Simulation summary

Compound & Symmetry & Case & Method & Remark & Result & measured \\
\hline
Au2Ag7InSn2 & P3m1 & - & PBEsol & - & DOS within ~0.4 eV of EF 0.296 states/eV per atom & - \\
(11-20)-oriented HfZrN surface & P3m1 & 14.5 Å film & r2SCAN+SOC & - & electron work function 3.08 eV & - \\
Cd4HgO5 & I4/m & (001) surface, 9.4 Å film & PBEsol+D3(BJ) & doubtful: the average over energy may be far from the value at the Fermi level itself, and can even change the other way & DOS within ~0.2 eV of EF 0.326 states/eV per atom & - \\
nickel(II) orthosilicate spinel & - & - & HISS & - & calculated largest gap near EF 5.899 eV; calculated HOMO-LUMO energy gap ΔEHL 5.899 eV; highest spin magnetic moment among all atomic sites 1.765 μ_B & Ni2SiO4 (Pnma): ordered moment 2.03 μB (for Ni, 2 K, neutron powder diffraction) \\
K2H2AlOF5 & Cmcm & gallium substitutional on aluminum (Ga_Al), 1 in 4 & r2SCAN & - & calculated largest gap near EF 6.750 eV; calculated HOMO-LUMO energy gap ΔEHL 6.750 eV & - \\
Zr5Se4 & I4/m & - & PET-MAD-S 1.6 (machine-learned potential) & - & lowest optical-branch frequency at the BZ center (negative for an imaginary mode) 85.47 cm-1 & - \\
Pd3NiSe8 & C2/m & isolated sheet, 1 layer & rVV10 & - & ionization energy 5.46 eV & - \\
Ag7Sn & Fm-3m & germanium substitutional on tin (Ge_Sn), 1 in 4 & HSE06 & - & substitution energy E_sub 0.56 eV & - \\
Pd5Ag & - & (010) film, about 12 Å thick, with Ni for the outermost Pd & r2SCAN & - & magnetic moment per atom 0.42 μB per atom & - \\
(110)-oriented HoOH surface & F-43m & 3.7 Å film & HSE06 & - & electron affinity χ 1.29 eV & - \\
(001)-oriented Mg2GeSi2O8 surface & C2/m & 7.6 Å film & HSE06 & - & calculated smallest direct gap 4.037 eV & - \\
Pt3Ni4 & Immm & (010) surface, 3.6 Å film & r2SCAN & - & DOS within ~0.2 eV of EF 1.126 states/eV per atom; spin polarization ratio near the Fermi energy -64.45 %; highest spin magnetic moment among all atomic sites 1.051 μ_B & - \\